Calculated properties

When HfO₂ (#61) is calculated with LDA, the calculated direct band gap is 3.811 eV. As measured, HfO2 (monoclinic, P21/c) has a smallest direct gap of 5.61 eV (powder, 300 K, diffuse reflectance).
We ran HSEsol on HfO₄Sn (#31) (under 20 GPa) and found that its calculated direct band gap is 5.106 eV.
When Cl₂Li₄Se₂Sr (#123) is calculated with PBE0@PBE, the calculated direct band gap is 4.865 eV.
We ran r2SCAN on LaYAl2O6 (P-3m1) and found that its calculated direct band gap is 4.259 eV.